Compound, Symmetry, Method, V/N [Å³/atom], experiment
Ge1 Si1 Sn2, "P6_3mc, hexagonal", r2SCAN meta-GGA, 28.0, -
In4 Mo1 Se10 Ta4, "P-3m1, trigonal", rev-vdW-DF2, 23.3, -
hexagonal Fe3Sn, -, r2SCAN meta-GGA, 14.2, volume 13.98 Å³/atom (diffraction)
Pt1 Se2, "R-3m, rhombohedral", HSE06+D3, 21.1, Pt1 Se2 (P-3m1): volume 20.18 Å³/atom (diffraction)
Cu1 Li1 O2, "P2_1/c, monoclinic", r2SCAN+U, 9.2, -
B1 Ni1 Ti1, "Cmcm, orthorhombic", r2SCAN meta-GGA, 10.4, -
Al1 B1 Ca1 O4, "C2/c, monoclinic", r2SCAN meta-GGA, 12.9, Al1 B1 Ca1 O4 (Ccc2): volume 12.89 Å³/atom (diffraction)
Mg1 Rh1 Sm4, "F-43m, cubic", r2SCAN meta-GGA, 28.3, -